DFT results

GFN1-xTB (tight binding) gives fcc Ir (Fm-3m) (at 7.5 GPa) a volume of 14.7 Å^3/atom. In experiments on Ir (Fm-3m) at ambient pressure, the volume is 14.15 Å³/atom (diffraction). DFT (LDA) gives AlAg (P-3m1) a volume of 15.9 Å^3/atom. In the lab, AlAg (R-3m) shows a volume of 17.18 Å³/atom (diffraction).